{"formula": "Ni4Fe3W", "sg": "No. 139", "xc": "PBEsol", "volume [Å³ per atom]": 11.1}
{"formula": "CdHgZn3O5", "sg": "R3m", "xc": "MACE-MPA-0 (machine-learned potential)", "volume [Å³ per atom]": 14.3}
{"formula": "YSiTe3", "sg": "No. 162", "xc": "r²SCAN+D3(BJ)", "volume [Å³ per atom]": 33.2}
{"formula": "HfNiSi3", "sg": "Cmmm", "xc": "LDA", "volume [Å³ per atom]": 14.3}
{"formula": "γ-trititanium pentoxide", "xc": "r²SCAN", "volume [Å³ per atom]": 10.6, "measured": "volume 10.68 Å³/atom (300 K, diffraction)"}
{"formula": "InCuNi2", "sg": "No. 225", "xc": "HSE06", "volume [Å³ per atom]": 13.1}
{"formula": "IrHgF6", "sg": "No. 148", "xc": "PBEsol", "volume [Å³ per atom]": 14.4}
{"formula": "V6CrGe", "sg": "Pm-3", "case": "at 3 GPa", "xc": "PBEsol", "volume [Å³ per atom]": 12.6}
{"formula": "BiIn2AgNi3", "sg": "No. 8", "xc": "r²SCAN", "volume [Å³ per atom]": 17.8}
{"formula": "Co6GaAl5", "sg": "Cmmm", "case": "+0.5% biaxial strain in the (001) plane", "xc": "r²SCAN", "volume [Å³ per atom]": 11.4}
{"formula": "CoCaGe", "sg": "No. 12", "case": "at 6 GPa", "xc": "PBEsol", "volume [Å³ per atom]": 17.5}
{"formula": "Rh4Cr3", "sg": "No. 139", "xc": "r²SCAN-L", "volume [Å³ per atom]": 13.0}
{"formula": "In6N4PAs", "sg": "No. 156", "xc": "MACE-MPA-0 (machine-learned potential)", "volume [Å³ per atom]": 19.4}
{"formula": "W4VGe3", "sg": "No. 140", "case": "-1.5% biaxial strain in the (001) plane", "xc": "PBEsol", "volume [Å³ per atom]": 14.3}
{"formula": "CoPtNi2Si4", "sg": "I4mm", "xc": "r²SCAN+rVV10+SOC", "volume [Å³ per atom]": 11.9}
{"formula": "Li2O", "sg": "Pnma", "xc": "LDA", "volume [Å³ per atom]": 7.2, "measured": "Li2O (Fm-3m): volume 8.26 Å³/atom (diffraction)"}
{"formula": "ordered Hg0.25Zn0.75S0.5Se0.5", "sg": "No. 160", "case": "+1% biaxial strain in the (0001) plane", "xc": "HSE06", "volume [Å³ per atom]": 23.2}
{"formula": "Si2HCl5", "sg": "No. 14", "case": "at 1.5 GPa", "xc": "HSE06+D3(BJ)", "volume [Å³ per atom]": 22.8}
{"formula": "nickel monosilicide", "sg": "No. 5", "xc": "PBEsol", "volume [Å³ per atom]": 11.2, "measured": "NiSi (Pnma): volume 12.09 Å³/atom (diffraction)"}
{"formula": "ordered Ga0.625Al0.375Te0.125Se0.875", "sg": "No. 156", "case": "-1.5% biaxial strain in the (0001) plane", "xc": "r²SCAN+D3(BJ)", "volume [Å³ per atom]": 24.8}
{"formula": "Au4Ag3", "sg": "Immm", "xc": "r²SCAN", "volume [Å³ per atom]": 17.4}
{"formula": "PtCo4W", "sg": "No. 216", "xc": "r²SCAN", "remark": "doubtful", "volume [Å³ per atom]": 12.2}
{"formula": "ordered TaTe1.75S0.25", "sg": "No. 6", "case": "+4.5% biaxial strain in the (001) plane", "xc": "r²SCAN+D3(BJ)", "volume [Å³ per atom]": 27.5}
{"formula": "SiO2", "sg": "P1", "case": "+1% uniaxial strain along [100]", "xc": "PBEsol", "remark": "doubtful: it relaxed to a cell whose proportions differ from the given one's by over 8%", "volume [Å³ per atom]": 17.3, "measured": "unstrained SiO2 (P1): volume 14.74 Å³/atom (diffraction)"}